First-principles data

## La4FeCuCo2Ge8 (No. 8)
r2SCAN results
remark: doubtful: it includes the strain energy of another functional's geometry
energy of formation: -0.63 eV per atom

## CsTcCl6 (No. 166), neutral native Tc interstitial, pure-element reservoirs, 32-atom supercell
LDA results
remark: doubtful: it includes the strain energy of another functional's geometry
defect formation energy: 1.98 eV

## ordered CdS0.25Se0.75 (No. 6)
HSE12 results
calculated widest gap near the Fermi level: 1.913 eV
calculated gap between filled and empty levels: 1.913 eV

## SrPtAs (No. 187), (11-20) surface, thickness t = 6.4 Å
r2SCAN results
calculated band gap: 0.00 eV
measured: bulk SrPtAs (P63/mmc): band gap 0 eV (a metal, no gap)

## L12 Pt3Sn (Pm-3m), Zn substituting for Sn, 25% Zn
HSE12s results
density of states within about 0.4 eV of the Fermi level: 0.420 states/eV per atom

## MgRhIn2 (No. 63), (001) surface, thickness t = 8.4 Å
LDA results
density of states within about 0.2 eV of the Fermi level: 0.474 states/eV per atom

## Ti3Ag2 (No. 139)
optB88-vdW results
density of states within about 0.4 eV of the Fermi level: 1.126 states/eV per atom

## RbMnAs (No. 129), neutral missing Rb atom, periodic cell with 24 atoms
optB88-vdW results
density of states within about 0.4 eV of the Fermi level: 0.558 states/eV per atom
net spin moment of the cell: 0.000 μB
largest spin moment on one atom: 3.151 μB

## La3IrPt2 (No. 12)
r2SCAN results
volume: 26.1 Å³ per atom

## LaZnGa3 (No. 11), (001) surface, thickness t = 17.1 Å
PBEsol results
mean distance to the nearest neighbour: 2.628 Å
distance between the film's outermost nuclei: 15.57 Å
shortest distance between two atoms: 2.432 Å

## Ba4TeSeH4 (No. 65)
LDA results
remark: doubtful: it includes the strain energy of another functional's geometry
energy of formation: -1.13 eV per atom

## KLa2TaO6 (No. 146), Sr at the K position, 1 out of 4
SOGGA results
net spin moment of the cell: 1 μB
largest spin moment on one atom: 0.358 μB